AlYO3 (space group R32, #155)
functional: LDA
V/N: 11.0 Å³/atom
observed: AlYO3 (P63/mmc): volume 12.34 Å³/atom (diffraction)

Au4GeSiSb4 (space group Amm2)
functional: PBEsol
V/N: 23.0 Å³/atom

AlBN2 (space group P-6m2, #187)
functional: PBE+D3(BJ)
V/N: 12.1 Å³/atom

Si3Ge3P8 (space group Pm, #6)
functional: PBE
V/N: 22.0 Å³/atom

InSc2Y2N5 (space group R3m, #160), (11-20)-plane biaxial strain: -4.5%
functional: AM05
V/N: 12.0 Å³/atom

Nb2LiNaO6 (space group R3, #146), (11-20)-plane biaxial strain: -2%
functional: PET-OMat-S (machine-learned potential)
V/N: 11.7 Å³/atom

CSi2 (space group Cm)
functional: PET-MAD-S 1.6 (machine-learned potential)
V/N: 12.9 Å³/atom

SiGe (space group Cc, #9), (010)-plane biaxial strain: -2%
functional: Tersoff (force field)
V/N: 20.7 Å³/atom

Ga3AlO6 (space group R3), +1.6% biaxial strain in the (0001) plane
functional: r²SCAN+D4
V/N: 9.5 Å³/atom

zinc-blende ZnS (space group F-43m, #216)
functional: r2SCAN
V/N: 19.4 Å³/atom
observed: volume 19.09 Å³/atom (diffraction)

ZnCdMg2O4 (space group P4/mmm, #123), (110)-plane biaxial strain: +2%
functional: MACE-MPA-0 (machine-learned potential)
V/N: 11.3 Å³/atom

W2SiN (space group P4/mmm, #123)
functional: PBEsol
V/N: 12.8 Å³/atom

MgCdZn4O6 (space group Cm)
functional: PBEsol
V/N: 12.5 Å³/atom

NbSbBr (space group P3m1), -1% biaxial strain in the (0001) plane
functional: vdW-DF-cx
V/N: 23.5 Å³/atom

Hf5CN4 (space group R-3m), -3.6% biaxial strain in the (0001) plane
functional: PBEsol
V/N: 11.1 Å³/atom

double perovskite InCs2SbBr6, (111)-plane biaxial strain: -1%
functional: PBE
V/N: 41.2 Å³/atom

wurtzite ZnO (space group P63mc), -3% biaxial strain in the (11-20) plane
functional: PET-OMAD-S (machine-learned potential)
V/N: 11.5 Å³/atom
observed: unstrained ZnO (P63mc): volume 11.90 Å³/atom (293 K, diffraction)

Mn2Co4SiSb (space group R-3m)
functional: LDA
V/N: 11.5 Å³/atom

TiSiO4 (space group I-4, #82)
functional: PET-OMat-S (machine-learned potential)
V/N: 21.0 Å³/atom

HfSSe (space group P63mc, #186)
functional: LDA
V/N: 22.3 Å³/atom

Ca2Co3P4 (space group I4/mmm)
functional: PBE
V/N: 15.5 Å³/atom

ZrSi5N8 (space group I-4)
functional: PBEsol
V/N: 10.5 Å³/atom

Ga5Al3N8 (space group Cm), +1% uniaxial strain along [001]
functional: PET-OMat-S (machine-learned potential)
V/N: 11.4 Å³/atom

Al2Co4NbTi (space group P-4m2, #115), (001)-plane biaxial strain: +0.5%
functional: PBE
V/N: 12.9 Å³/atom

ZrGeSi4N8 (space group Pm, #6), uniaxially strained by +3% along [001]
functional: PBE
V/N: 12.2 Å³/atom

Hg8S7Se (space group P3m1)
functional: LDA
V/N: 25.1 Å³/atom

Hg2SSe (space group P3m1, #156), (0001)-plane biaxial strain: -1%
functional: LDA
V/N: 26.0 Å³/atom

TiSSe (space group P-3m1, #164), uniaxially strained by -1% along [1-100]
functional: PBE+D3(BJ)
V/N: 19.0 Å³/atom

Ga2La (space group P6/mmm, #191)
functional: PBE
V/N: 24.3 Å³/atom
observed: volume 23.79 Å³/atom (diffraction)

RbAsF6 (space group R-3, #148)
functional: PBE
remark: doubtful
V/N: 18.0 Å³/atom

Al4AsN3 (space group P-43m)
functional: PBEsol
V/N: 13.0 Å³/atom

Hf4Co4Si7 (space group I4/mmm, #139), (001)-plane biaxial strain: +3%
functional: r2SCAN
V/N: 14.2 Å³/atom